CuS2C2O6F6 in P-1, no. 2, [010] axis strained uniaxially by -1% | rev-vdW-DF2 | largest atomic spin magnetic moment 0.659 μB | strain energy 0.330 meV atom⁻¹ | uniaxial normal stress (compression negative) -0.308 GPa
CrNaSe2 in P-3m1, no. 164, pressurized to 1.5 GPa | WC | largest atomic spin magnetic moment 2.765 μB | E_MCA (positive: easy axis, negative: easy plane) 0.005 meV atom⁻¹ | magnetocrystalline anisotropy energy per unit volume (positive values favor an easy axis) 0.040 MJ/m³ | M_orb for the most magnetic atomic species 0.001 μB [experimental value: CrNaSe2 (R-3m) at ambient pressure: ordered moment 2.3 μB (for Cr, neutron diffraction)]
MnSbS2Br in C2/m, no. 12, -2% biaxial strain parallel to (001) | r2SCAN+rVV10 | largest atomic spin magnetic moment 4.475 μB
VLuNO in P4/mmm, no. 123, +1.5% biaxial strain parallel to (001) | r2SCAN | largest atomic spin magnetic moment 2.419 μB | strain energy 6.673 meV atom⁻¹ | average in-plane stress (tensile positive) 6.357 GPa
TiPrGe in P4/nmm, no. 129, +2.4% biaxial strain in (100), no Poisson relaxation | PBEsol | largest atomic spin magnetic moment 2.079 μB | average in-plane stress (tensile positive) 3.578 GPa
wolframite-type NiMoO4 in P2/c, spins up-up-down | PBEsol | largest atomic spin magnetic moment 1.405 μB | energy measured from the state obtained with initially parallel spins -41.98 meV per Ni atom [experimental value: NiMoO4 (C2/m): ordered moment 1.62 μB (for Ni, 1.5 K, neutron powder diffraction)]
CdMn3O4 in Pmmm, no. 47, keeping the Mg3CdO4 lattice | HSE06 | largest atomic spin magnetic moment 4.574 μB
CoNbSi in F-43m, no. 216, keeping the MoCoSi lattice | r2SCAN | largest atomic spin magnetic moment 0.000 μB
FeCuS2 in I-4, no. 82, [001] axis strained uniaxially by +1.5% | HSE06 (remark: doubtful: the cell may not be fully relaxed) | largest atomic spin magnetic moment 3.614 μB [experimental value: unstrained FeCuS2 (chalcopyrite, tetragonal, I-42d): ordered moment 3.85 μB (for Fe, powder neutron diffraction)]
MoPbF6 in P312, no. 149, [0001] axis strained uniaxially by +1.5% | LDA | largest atomic spin magnetic moment 1.624 μB
Bi2RuLiO6 in R3, no. 146 | AM05 (remark: not the ground state) | largest atomic spin magnetic moment 1.168 μB
AlGdH6 in R-3m, no. 166, keeping the PrAlH6 lattice | PBEsol | largest atomic spin magnetic moment 6.767 μB
CoC4N2H4Cl2 in Cmmm, no. 65 | r2SCAN+rVV10 | largest atomic spin magnetic moment 0.989 μB
MnAu3NaTe4 in P-43m, no. 215 | r2SCAN+SOC | largest atomic spin magnetic moment 4.028 μB | max. abs. orbital moment on a single atom 0.026 μB
Ni2ZnBr6 in P-31m, no. 162, keeping the CdNi2Br6 lattice | HSE06 | largest atomic spin magnetic moment 1.643 μB
Ir8ReMn in P4/m, no. 83, ferromagnetic alignment | WC | largest atomic spin magnetic moment 2.383 μB
Sr2LaFe3O9 in P-3m1, +1% biaxial strain in the (0001) plane | HSE06 | largest atomic spin magnetic moment 3.898 μB [experimental value: unstrained Sr2LaFe3O9 (P-3c1): ordered moment 3.28 μB (for Fe, 5 K, neutron powder diffraction)]
CrP2Se6 in R3, no. 146 | sX-LDA | largest atomic spin magnetic moment 3.605 μB
Ca3NiTiO6 in R-3c, on the lattice of Ca3NiMnO6 | HSE06 | largest atomic spin magnetic moment 1.684 μB
CoInI3 in C2/m, no. 12, keeping the InMnI3 lattice | r2SCAN+rVV10 | largest atomic spin magnetic moment 2.463 μB
CrRbS2O8 in P-3, no. 147 | mBJ | largest atomic spin magnetic moment 2.739 μB
NiBa2O4 in Fd-3m, no. 227 | PBEsol | largest atomic spin magnetic moment 1.960 μB
Mg4VO5 in I4/m, spins up-up-down | HSE06 | largest atomic spin magnetic moment 2.624 μB | relative energy (FM start = 0) -28.67 meV per V atom
K2BaMnV2O8 in P-3m1, +2% biaxial strain in the (11-20) plane, other dimensions held | mBJ | largest atomic spin magnetic moment 4.487 μB
GaCoLuO4 in Cm, no. 8, pressurized to 12 GPa | r2SCAN+rVV10 | largest atomic spin magnetic moment 2.469 μB
alpha-O, pressurized to 3 GPa | LDA | largest atomic spin magnetic moment 1.000 μB
Mn2CrI6 in C2/m, no. 12 | r2SCAN+rVV10 | largest atomic spin magnetic moment 4.479 μB
Sr2CuFeO3Se in P4/nmm | HSE03 | largest atomic spin magnetic moment 4.148 μB [experimental value: ordered moment 4.07 μB (for Fe, 1.5 K, neutron powder diffraction)]
SnCoAg2S4 in I-4, no. 82, +0.5% biaxial strain parallel to (001) | HSE06 | largest atomic spin magnetic moment 2.577 μB | strain energy 0.180 meV atom⁻¹ | average in-plane stress (tensile positive) 0.258 GPa
MnTlBr3 in Pm-3m, no. 221 | SCAN | largest atomic spin magnetic moment 4.433 μB
C12H11Cl3CoN6 in P-1, at 0.5 GPa | RS-DDH | largest atomic spin magnetic moment 2.571 μB
CoFeLa2O6 in R-3, no. 148, [0001] axis strained uniaxially by -2.25% | PBEsol | largest atomic spin magnetic moment 3.348 μB | strain energy 4.197 meV atom⁻¹ | uniaxial normal stress (compression negative) -5.383 GPa